formula & symmetry & system & functional & result & expt. \\
\hline
Cu2 Pd7 & #162 & zinc replacing copper, dopant: Zn, 25% & r2SCAN meta-GGA & electronic DOS in a window of about ±0.4 eV centered on the Fermi energy 1.108 states/eV per atom & - \\
Mo1 Nb2 Ta1 W2 & - & slab model of the (100) surface, slab thickness of about 10 Å, surface indexed in the ordered cell & GGA-PBEsol & electronic DOS in a window of about ±0.2 eV centered on the Fermi energy 1.267 states/eV per atom & - \\
Zn3S2Se & P63mc & Te substituting for S (site 1 of 2), 1 in 16 & GGA-PBEsol & calculated largest E$_{g}$ near the Fermi energy 1.463 eV; calculated E$_{gap}$ (HOMO-LUMO) 1.463 eV & - \\
As1 F5 O1 Rb2 & #107 & (100) face, t$_{film}$ = 11.8 Å & GGA-PBEsol & calculated E$_{g}$^dir 3.333 eV & - \\
C6 K2 N6 Pt1 & #162 & arsenic replacing carbon, 1/18 substitution & HSE06 hybrid DFT & calculated largest E$_{g}$ near the Fermi energy 2.309 eV; calculated E$_{gap}$ (HOMO-LUMO) 2.309 eV; total spin magnetic moment of the cell 1 Bohr magnetons; maximum spin magnetic moment on a single atom 0.546 Bohr magnetons & - \\
In3Al3P5As & P1 & Si substituting for In (site 2 of 3), 1 in 6 & DD-r2SCANH & calculated E$_{gap}$ (HOMO-LUMO) 0.000 eV & - \\
Al2 As1 Ga2 Sb3 & #8 & - & PET-MAD-S 1.6 (machine-learned potential) & formation energy per atom -0.31 eV atom⁻¹ & - \\
low-temperature monoclinic BiPO$_{4}$ & - & germanium replacing phosphorus, 1/4 substitution & TASK & calculated largest E$_{g}$ near the Fermi energy 5.046 eV; calculated E$_{gap}$ (HOMO-LUMO) 0.000 eV & undoped BiPO4 (P21/c): band gap 3.87 eV (powder, diffuse reflectance) \\